DFT results

Task: estimate the r²SCAN result for ordered Sr0.5Ca0.5O (space group R-3m, No. 166).
Answer: lattice constant a 3.526 Å, lattice constant c 17.33 Å, density 4.264 g/cm³ and mean distance to the nearest neighbour 2.473 Å

Q: What does r²SCAN give for vacancy-ordered double perovskite Cs2SnBr6 (space group Fm-3m)?
A: The lattice constant a is 10.98 Å, the density is 4.338 g/cm³ and the mean distance to the nearest neighbour is 2.908 Å.
Measurements on it find a = 10.79 Å (J1_1 (K2PtCl6 type), diffraction).

Q: What does r²SCAN give for TaIr2Cu (space group I4/mmm) (+0.8% biaxial strain in the (001) plane)?
A: The lattice constant a is 4.044 Å, the lattice constant c is 7.101 Å, the density is 17.99 g/cm³, the mean distance to the nearest neighbour is 2.691 Å, the shortest distance from Ir to its first shell of neighbours is 2.691 Å and the longest distance from Ir to its first shell of neighbours is 2.859 Å.

Q: What does r²SCAN give for ScInAl2N4 (space group R3m) (+0.5% biaxial strain in the (0001) plane)?
A: The lattice constant a is 3.076 Å, the lattice constant c is 30.01 Å, the density is 5.465 g/cm³, the mean distance to the nearest neighbour is 2.144 Å, the shortest distance from Sc to its first shell of neighbours is 2.198 Å and the longest distance from Sc to its first shell of neighbours is 2.215 Å.

Task: estimate the r²SCAN result for CdZnSSe (space group Cm).
Answer: lattice constant a 15.05 Å, lattice constant b 4.033 Å, lattice constant c 7.097 Å, density 5.011 g/cm³, mean distance to the nearest neighbour 2.442 Å and β of the conventional cell 117.3 °

Q: What does r²SCAN give for AgHg2AlSe4 (space group I-42m, No. 121)?
A: The lattice constant a is 6.093 Å, the lattice constant c is 11.64 Å, the density is 6.548 g/cm³ and the mean distance to the nearest neighbour is 2.504 Å.

Q: What does HSE give for ordered GaAs0.25Sb0.75 (space group Pmm2, No. 25)?
A: The lattice constant a is 4.267 Å, the lattice constant b is 8.535 Å, the lattice constant c is 6.008 Å, the density is 5.458 g/cm³, the mean distance to the nearest neighbour is 2.565 Å and the mean distance from Ga to its 4 nearest neighbours is 2.611 Å.

Q: What does GGA-PBEsol give for Nd3SrN (space group Pm-3m, No. 221)?
A: The lattice constant a is 5.079 Å, the density is 6.774 g/cm³ and the mean distance to the nearest neighbour is 2.750 Å.

Task: estimate the r²SCAN result for Au4Cu (space group I4/mmm, No. 139).
Answer: lattice constant a 2.881 Å, lattice constant c 19.68 Å, density 17.31 g/cm³ and mean distance to the nearest neighbour 2.759 Å

Q: What does r²SCAN give for FrICl2 (space group R-3m, No. 166)?
A: The lattice constant a is 6.451 Å, the lattice constant c is 12.52 Å, the density is 4.648 g/cm³, the mean distance to the nearest neighbour is 2.845 Å and the mean distance from Fr to its 8 nearest neighbours is 3.740 Å.

Task: estimate the r²SCAN result for Zr2N2Te (space group P6_3/mmc, No. 194) (under biaxial strain of -2% in the (0001) plane).
Answer: lattice constant a 3.631 Å, lattice constant c 14.29 Å, density 6.879 g/cm³, mean distance to the nearest neighbour 2.327 Å, shortest distance from N to its first shell of neighbours 2.137 Å and longest distance from N to its first shell of neighbours 2.194 Å

Task: estimate the r²SCAN result for CsNaSeF6 (space group P312, No. 149) (under biaxial strain of +2% in the (0001) plane).
Answer: lattice constant a 5.880 Å, lattice constant c 6.192 Å, density 3.125 g/cm³, mean distance to the nearest neighbour 2.112 Å, shortest distance from Cs to its first shell of neighbours 3.014 Å and longest distance from Cs to its first shell of neighbours 3.014 Å

Q: What does GGA-PBEsol give for ordered Sc2In0.5Ga0.5N (space group P-6m2, No. 187)?
A: The lattice constant a is 3.213 Å, the lattice constant c is 14.37 Å, the density is 5.072 g/cm³ and the mean distance to the nearest neighbour is 2.412 Å.

Q: What does r²SCAN give for half-Heusler LuNiSb (space group F-43m)?
A: The lattice constant a is 6.225 Å, the density is 9.789 g/cm³, the mean distance to the nearest neighbour is 2.695 Å and the mean distance from Lu to its 4 nearest neighbours is 2.695 Å.
Experiment gives it a = 6.226 Å (295 K, powder X-ray diffraction).

Task: estimate the r²SCAN result for ordered Cd0.6Zn0.4Se0.2Te0.8 (space group I-4m2, No. 119).
Answer: lattice constant a 4.441 Å, lattice constant c 31.57 Å, density 5.639 g/cm³ and mean distance to the nearest neighbour 2.703 Å

Q: What does r²SCAN give for NiCu3Ag2 (space group P-3m1) (+2% uniaxial strain along [0001])?
A: The lattice constant a is 2.676 Å, the lattice constant c is 13.03 Å, the density is 9.557 g/cm³, the mean distance to the nearest neighbour is 2.580 Å, the shortest distance from Ag to its first shell of neighbours is 2.676 Å and the longest distance from Ag to its first shell of neighbours is 2.761 Å.

Q: What does r²SCAN give for Ga2AlN2P (space group P3m1) (+1% biaxial strain in the (11-20) plane)?
A: The lattice constant a is 3.382 Å, the lattice constant c is 8.540 Å, the density is 4.462 g/cm³, the mean distance to the nearest neighbour is 2.024 Å, the shortest distance from Ga to its first shell of neighbours is 1.965 Å and the longest distance from Ga to its first shell of neighbours is 2.042 Å.

Q: What does GGA-PBEsol give for Ca3La2 (space group C2/m)?
A: The lattice constant a is 6.494 Å, the lattice constant b is 3.748 Å, the lattice constant c is 15.74 Å, the density is 3.486 g/cm³, the mean distance to the nearest neighbour is 3.680 Å and the mean distance from Ca to its 12 nearest neighbours is 3.801 Å.

Q: What does r²SCAN give for Ta10MoW (space group C2/m) (-1.5% biaxial strain in the (001) plane)?
A: The lattice constant a is 5.624 Å, the lattice constant b is 9.085 Å, the lattice constant c is 8.618 Å, the density is 16.64 g/cm³, the mean distance to the nearest neighbour is 2.786 Å and the shortest distance from Mo to its first shell of neighbours is 2.761 Å.

Task: estimate the r²SCAN result for Zr3C2 (space group P-3m1, No. 164) (under biaxial strain of -0.75% in the (11-20) plane).
Answer: lattice constant a 3.333 Å, lattice constant c 8.040 Å, density 6.355 g/cm³, mean distance to the nearest neighbour 2.275 Å, shortest distance from C to its first shell of neighbours 2.249 Å and longest distance from C to its first shell of neighbours 2.390 Å

Q: What does r²SCAN give for Fe6AlGaSi4 (space group I4/mmm) (+3% uniaxial strain along [001])?
A: The lattice constant a is 3.866 Å, the lattice constant c is 17.22 Å, the density is 7.019 g/cm³, the mean distance to the nearest neighbour is 2.371 Å, the shortest distance from Ga to its first shell of neighbours is 2.496 Å and the longest distance from Ga to its first shell of neighbours is 2.896 Å.

Q: What does r²SCAN give for BaMgGe (space group Pnma, No. 62)?
A: The lattice constant a is 8.223 Å, the lattice constant b is 4.772 Å, the density is 4.560 g/cm³ and the mean distance to the nearest neighbour is 3.031 Å.
Experimentally, BaMgGe (anti-PbFCl type, P4/nmm) has a density of 4.56 g/cm³ (from cell volume, X-ray).

Task: estimate the r²SCAN result for Co5Pd (space group P-3m1, No. 164) (under an applied pressure of 10 GPa).
Answer: lattice constant a 2.515 Å, lattice constant c 12.19 Å, density 9.974 g/cm³, mean distance to the nearest neighbour 2.441 Å, shortest distance from Co to its first shell of neighbours 2.419 Å and longest distance from Co to its first shell of neighbours 2.618 Å

Task: estimate the r²SCAN result for HfMoZrCN2 (space group Cmcm) (at 4 GPa).
Answer: lattice constant a 4.507 Å, lattice constant b 13.50 Å, lattice constant c 4.487 Å, density 9.867 g/cm³, mean distance to the nearest neighbour 2.204 Å and shortest distance from N to its first shell of neighbours 2.213 Å